We ran PBE+D4 on Cu2CaSrSb2 in P-3m1, no. 164 (uniaxial ε_[0001] = +2%, ε_⊥ = 0) (remark: doubtful) and found that its D(E) averaged from about 0.2 eV below to about 0.2 eV above E_F is 0.088 states/eV per atom.
We ran PBEsol on TiNiO3 in R3c, no. 161 and found that its effective mass of electrons is 3.14 m_0.
We ran PBE on Zn4Cd3MgO8 in P3m1, no. 156 (ε_biax = +2.25% in the (0001) plane, all other strains zero) and found that its average nearest-neighbor distance is 2.054 angstrom, its minimum first-shell distance around Zn is 1.998 angstrom and its distance from zinc to the furthest atom in its first coordination sphere is 2.094 angstrom.
When orthorhombic NiSi in Pnma, no. 62 is calculated with GFN1-xTB (tight binding) (remark: doubtful: it relaxed to a cell whose proportions differ from the given one's by over 8%), the lowest zone-centre optic mode frequency (negative when imaginary) is 73.38 1/cm.
When HfZrN2 in P-6m2 (-0.75% uniaxial strain along [1-100]) is calculated with PET-OMAD-S (machine-learned potential), the total energy per atom referenced to zero strain is 0.804 meV per atom and the tension-positive uniaxial stress is -2.957 GPa.
When InGa3S4 in P3m1 is calculated with PBE+D3(BJ), the enthalpy of formation is -0.68 eV per atom.
When Ni3Cu in Cmmm is calculated with r2SCAN (remark: doubtful: it includes the strain energy of another functional's geometry), the enthalpy of formation is 0.04 eV per atom.
In the lab, GaPO4 (P3121) shows a band gap of 7.1 eV. When GaPO4 in I-4, no. 82 is calculated with HSE06@PBE, the theoretical min. direct gap is 6.993 eV.